DFT results

At the DFT (PBEsol) level, rock-salt VC shows a bulk modulus B0 of 327 GPa.

According to DFT-LDA, CsRbSn2Cl6 (cesium rubidium tin chloride) in #123 has a formation energy from the elements of -1.6 eV per atom.

According to PET-MAD-S 1.6 (machine-learned potential), the Hf-Zr-W-Mo compound HfZrW2Mo2 in #44 has a formation energy from the elements of -0.1 eV per atom.

At the DFT (PBEsol) level, SrZrO3 (strontium zirconium oxide) in #38 shows a formation energy from the elements of -3.3 eV per atom. Measurements on SrZrO3 (Pnma) find a formation enthalpy of -1778.2 kJ/mol (298 K).

According to RPBE, LuAsSe2Te2 in #187 has a calculated VBM–CBM gap of 0.0 eV.

According to DFT (PBE), SiGeO4 in #65 (under uniaxial strain of +3% in the [001] direction) (remark: without LO-TO splitting) has a maximum zone-center phonon frequency (no LO-TO splitting) of 838 cm^-1.

According to DFT (PBE), cubic perovskite SrNbO3 (under uniaxial strain of -0.5% in the [110] direction) has a V/N of 13 A^3/atom. Experiment gives unstrained SrNbO3 (Pnma) a volume of 13.07 Å³/atom (diffraction).

At the r2SCAN+rVV10 level, Hf2Zr2TiO10 (hafnium zirconium titanium oxide) in #166 shows an electron effective mass of 3.42 m₀.

At the DFT (PBEsol) level, CsLiTa2O6 (cesium lithium tantalum oxide) in #225 shows a V/N of 13 A^3/atom.

At the DFT (PBEsol) level, CsSnCl3 (cesium tin chloride) in #221 (lattice parameters set to CsSnBr3 values) shows a ⟨dNN⟩ of 3.131 Å and a Cl-site bond length averaged over the 2 nearest neighbours of 2.892 Å.

At the LDA+SOC level, a sheet of BSb shows an E_vac − EF of 4.1 eV.

According to r2SCAN meta-GGA, Si5C4Ge in #119 (under uniaxial strain of +1% in the [001] direction) has an electronic density of states near the Fermi level (within about 0.2 eV) of 0.142 states/eV per atom, a strain energy Es of 1.004 meV/atom and an applied uniaxial stress (σ > 0 for tension) of 2.883 GPa.